Computed values

With r2SCAN, we obtain for RuB2-type osmium diboride a length of lattice vector a of 2.881 Å, a lattice parameter b of 4.693 Å and a c lattice constant of 4.080 Å. Experiment gives it a = 4.686, b = 2.873, c = 4.078 Å (orthorhombic OsB2 type, 300 K, Pmmn setting, powder XRD, on the paper's own axes).

With PBE, we obtain for the (010) face of ordered Hf$_{0.5}$Ti$_{0.5}$Si in No. 31 (19.9 Å thick layer) a workfunction of 2.87 eV.